Calculated properties

Calculations on rhombohedral In4GaP4As (R3m, #160) with HSE06 yield a calculated direct band gap of 0.904 eV. Calculations on Ca3PbSe4 (P4/mmm) with HSE06 yield a calculated direct band gap of 1.611 eV. In experiments on ZrO2 (monoclinic, P21/c) at ambient pressure, the smallest direct gap is 5.3 eV (electron energy loss spectroscopy). With HSE06@PBE, we obtain for orthorhombic ZrO2 (Pnma, #62) (P = 1.5 GPa) a calculated direct band gap of 6.230 eV. Calculations on hexagonal Na2SeS (P63mc, #186) ((10-10) biaxial strain, ε = +0.8%) with GW (G0W0@r2SCAN) yield a calculated direct band gap of 2.727 eV. When MgMoO4 (C2/m) is measured, the band gap is 4.97 eV (single crystal, optical absorption edge). With DD-r2SCANH, we obtain for wolframite-type MgMoO4 a calculated direct band gap of 4.566 eV and a median energy of optical excitations of 8.589 eV. Calculations on orthorhombic GeSiCSn (I212121, #24) (uniaxial strain ∥ [010]: -1%) with HSEsol yield a calculated direct band gap of 1.337 eV. Experimentally, OsP4 (h, triclinic, P-1) has a band gap of 0.6 eV (powder, 450 to 500 K, thermal gap, twice the resistivity activation energy, resistivity vs temperature). Calculations on orthorhombic OsP4 (C2221, #20) with HSE06 yield a calculated direct band gap of 1.800 eV and a directional harmonic mean hole mass ⟨1/mh*⟩⁻¹ of 0.373 m_e. Calculations on trigonal InGa7Te3Se5 (P3m1, #156) ((0001) biaxial strain, ε = +3%) with HSE06+D3 yield a calculated direct band gap of 0.640 eV, an E_strain of 13.93 meV per atom and a mean in-plane stress σ∥ (positive = tensile) of 2.649 GPa. Calculations on hexagonal MgPbZnSe3 (P63mc, #186) (P = 6 GPa) with DSH yield a calculated direct band gap of 2.201 eV. Calculations on tetragonal GeS2 (P42/nmc, #137) with rVV10 yield a calculated direct band gap of 0.922 eV. With HSE06, we obtain for trigonal ZrPt4S7Se3 (P3m1, #156) a calculated direct band gap of 1.220 eV. With HSE12, we obtain for rhombohedral CdCN2 (R-3m, #166) (+3.6% shear deformation between [11-20] and [0001]) a calculated direct band gap of 4.055 eV. Calculations on orthorhombic Ca2CdPSb (Cmc21, #36) (uniaxial strain ∥ [100]: -1%) with PBEsol yield a calculated direct band gap of 0.748 eV. Experimentally, BeO (wurtzite, P63mc) has a band gap of 10.6 eV. Calculations on B1 BeO with TPSS yield a calculated direct band gap of 8.968 eV. With PBEsol, we obtain for LiAgCrO4 (I-4) a calculated direct band gap of 1.641 eV. Experiment gives BaSnO3 (cubic perovskite, Pm-3m) at ambient pressure a smallest direct gap of 3.57 eV (single crystal, 300 K, STEM-EELS). With QSGW, we obtain for rhombohedral BaSnO3 (R-3, #148) (P = 10 GPa) a calculated direct band gap of 6.518 eV. Calculations on tetragonal Sr4CaO5 (I4/m, #87) with HSE06 yield a calculated direct band gap of 4.913 eV. With SCAN+rVV10, we obtain for rhombohedral InAlO3 (R3c, #161) ((0001) biaxial strain, ε = -1%) a calculated direct band gap of 3.163 eV. Calculations on rhombohedral Al3NO7 (R3m, #160) with evGW@r2SCAN yield a calculated direct band gap of 7.174 eV. With DD-RSH-CAM, we obtain for Ca2Ti2SnO8 (C2/m) (-3% uniaxial strain along [001]) a calculated direct band gap of 6.655 eV. Calculations on monoclinic C4H9NO4Se (Pc, #7) with HISS yield a calculated direct band gap of 5.928 eV and a directional harmonic mean hole mass ⟨1/mh*⟩⁻¹ of 2.488 m_e. With r2SCAN+D3(BJ), we obtain for trigonal CaAt2 (P-3m1, #164) a calculated direct band gap of 3.628 eV. Calculations on InSnO3 (P-31m) with LAK yield a calculated direct band gap of 1.772 eV. With rev-vdW-DF2, we obtain for orthorhombic Ga2AlAsN2 (C2221, #20) a calculated direct band gap of 0.730 eV.